First-principles data

beta-NaHSO4
functional: PBE
volume: 12 Å³ per atom

W3MoO12 in P4/mmm, at 9 GPa
functional: LDA
volume: 13 Å³ per atom

Mo2Hf3N5 in R-3m
functional: PBEsol
volume: 11 Å³ per atom

ordered BaSi1.5Ge0.5 in Imm2, +1.5% uniaxial strain along [010]
functional: PBEsol
volume: 26 Å³ per atom

antiperovskite GaMn3C, spins alternating (111) planes
functional: PW91
volume: 12 Å³ per atom
measured: GaMn3C (Pm-3m): volume 11.83 Å³/atom (diffraction)

In3ScO6 in R3, +0.8% biaxial strain in the (0001) plane
functional: PBE
volume: 13 Å³ per atom

NiCsCl3 in P63/mmc, +2.4% uniaxial strain along [0001]
functional: vdW-DF-cx
volume: 26 Å³ per atom
measured: unstrained NiCsCl3 (P63/mmc): volume 25.93 Å³/atom (100 K, diffraction)

ordered Sn0.1Si0.4Ge0.5 in I-4m2
functional: SCAN
volume: 23 Å³ per atom

B1 TlCl
functional: MS2
volume: 33 Å³ per atom
measured: TlCl (Pm-3m): volume 29.68 Å³/atom (diffraction)

Hg3SSeTe in P3m1
functional: SevenNet-0 (machine-learned potential)
volume: 32 Å³ per atom

Ge3HfF10 in Pmmm
functional: PBE
volume: 12 Å³ per atom

Nb2Ta2HfC5 in Cm, +1.6% biaxial strain in the (001) plane
functional: PBEsol
volume: 11 Å³ per atom

NbHf5N6 in P2/m
functional: PET-OMat-S (machine-learned potential)
volume: 12 Å³ per atom

cubic Sn3Y
functional: r2SCAN
volume: 26 Å³ per atom

GaPtLi2 in F-43m
functional: MS2
volume: 14 Å³ per atom
measured: volume 13.97 Å³/atom (diffraction)

ordered W0.5Mo0.5O3 in Fm-3m
functional: PET-OMat-S (machine-learned potential)
volume: 14 Å³ per atom

MnNb in R-3m
functional: r2SCAN
volume: 15 Å³ per atom

CoCuIn in P3m1
functional: MACE-MPA-0 (machine-learned potential)
volume: 15 Å³ per atom

GeBiSbSe4 in I-4m2, at 2 GPa
functional: PBEsol
volume: 25 Å³ per atom

ScLiSe2 in Imma
functional: SevenNet-l3i5+D3(BJ) (machine-learned potential)
volume: 20 Å³ per atom

Ge2Sb2SeSTe3 in Cm, at 8 GPa
functional: r2SCAN
volume: 25 Å³ per atom

ordered InSb0.2As0.8 in Cm
functional: GFN1-xTB (tight binding)
volume: 29 Å³ per atom

Zr3Ti3In2C2 in P-4m2
functional: PBEsol
volume: 17 Å³ per atom

ordered Ga0.75Al0.25 in P4/mmm
functional: SCAN
volume: 17 Å³ per atom

AlGa5N6 in P3m1, -1.2% biaxial strain in the (0001) plane
functional: PBE
volume: 11 Å³ per atom

AuIn3P4 in Pmmm
functional: GFN1-xTB (tight binding)
remark: doubtful: it relaxed to a cell whose proportions differ from the given one's by over 8%
volume: 19 Å³ per atom

Ga6Fe6Sc in Immm
functional: PET-OMat-S (machine-learned potential)
volume: 14 Å³ per atom
measured: volume 13.99 Å³/atom (diffraction)

AgCu3Cl4 in P-43m
functional: PBEsol
volume: 20 Å³ per atom

Sn2CdO3 in C2/m, +2.4% uniaxial strain along [010]
functional: r²SCAN+D3(BJ)-ATM
volume: 18 Å³ per atom

BiNiRhLi in F-43m
functional: MACE-MPA-0 (machine-learned potential)
volume: 16 Å³ per atom

NiCoMn2 in Pmmm, at 12 GPa
functional: PBE
volume: 11 Å³ per atom

CoRu2W in P4/mmm
functional: PBEsol
volume: 13 Å³ per atom